Simulation summary

When Pb2GeGa5 [P3m1] is calculated with optB88-vdW, the calculated band gap is 0.0 eV.
We ran r2SCAN on HfNi$_{6}$Ge$_{3}$Si$_{3}$ [P$\bar{6}$m2] and found that its calculated band gap is 0.0 eV.
When LiInC$_{12}$ [P6/mmm] is calculated with GFN1-xTB (tight binding), the calculated band gap is 0.0 eV.
As measured, TiO2 (anatase, I41/amd) has a band gap of 3.21 eV (indirect). We ran HSE06 on TiO$_{2}$ [P6$_{2}$22] and found that its calculated band gap is 5.0 eV.
When GaBP2 [R3m] (+1% biaxial strain in the (0001) plane) is calculated with PBE, the calculated band gap is 0.6 eV.
Experiment gives unstrained GaAs (phase not stated) a band gap of 1.4 eV (n+ layer, rounded value). We ran HSE06@PBE on GaAs [R$\bar{3}$m] (on the lattice of GaP) and found that its calculated band gap is 0.6 eV.
When ZrHfO$_{4}$ [Cmmm] (on the lattice of ZrGeO4) is calculated with HSE06@PBE, the calculated band gap is 6.0 eV.
We ran PBE+SOC on SiSn [Fm$\bar{3}$m] and found that its calculated band gap is 0.0 eV.
We ran PBE0@PBE on NaAuF$_{4}$ [I4/mcm] (-1% biaxial strain in the (110) plane) and found that its calculated band gap is 4.8 eV.
We ran RPBE on alpha-LiAlO$_{2}$ (-1.5% uniaxial strain along [0001]) and found that its calculated band gap is 6.0 eV.
We ran LDA on ScIn2GaO6 [R3] and found that its calculated band gap is 2.1 eV.
When BaFCl [P4/nmm] (-0.5% biaxial strain in the (100) plane) is calculated with AM05, the calculated band gap is 5.8 eV.
We ran GLLB-SC on CdMgTe$_{2}$ [P3m1] (+0.8% biaxial strain in the (0001) plane) and found that its calculated band gap is 2.3 eV.
We ran r2SCAN on PbTiCSn [Pmm2] (at 1 GPa) and found that its calculated band gap is 0.0 eV.
We ran vdW-DF-cx on InVP2Cl2 [No. 187] and found that its calculated band gap is 0.0 eV.
Measurements on unstrained ZrO2 (phase not stated) find a band gap of 5.8 eV (indirect). When ZrO$_{2}$ [C2/m] (on the lattice of TiO2) is calculated with PBEsol0, the calculated band gap is 6.2 eV.
When TiW [Pm$\bar{3}$m] (-1.2% uniaxial strain along [111]) is calculated with PW91, the calculated band gap is 0.0 eV.
We ran PBEsol on Ag$_{5}$In$_{4}$Sn [Cm] (-2% biaxial strain in the (010) plane) and found that its calculated band gap is 0.0 eV.
Measurements on SnO2 (Pbcn) find a band gap of 3.74 eV (film, optical transmission). We ran optB88-vdW on α-PbO2-type SnO2 [Pbcn] and found that its calculated band gap is 1.0 eV.
When CoZnO$_{2}$ [P3m1] (-1% biaxial strain in the (0001) plane) is calculated with PBEsol (remark: not the ground state), the calculated band gap is 0.0 eV.
When Pb0.5Sr0.5TiO3 (alloy) is measured, the optical gap is 3.55 eV (film). When SrPbTi$_{2}$O$_{6}$ [Fm$\bar{3}$m] is calculated with HSE06 (remark: doubtful: the k-points may have missed a band edge, or a crossing of bands), the calculated band gap is 3.4 eV.
Experiment gives unstrained GeO2 (rutile, P42/mnm) an optical gap of 5.35 eV (direct-allowed transition). When tetragonal GeO$_{2}$ (+1% biaxial strain in the (001) plane) is calculated with LDA (VWN), the calculated band gap is 1.0 eV.
When Zn$_{2}$InAlO$_{5}$ [P6$_{3}$/mmc] (+2% biaxial strain in the (0001) plane) is calculated with HSE06@PBE, the calculated band gap is 3.3 eV.
When an atomically thin sheet of In$_{2}$SeS is calculated with HSE06@PBE, the calculated band gap is 2.3 eV.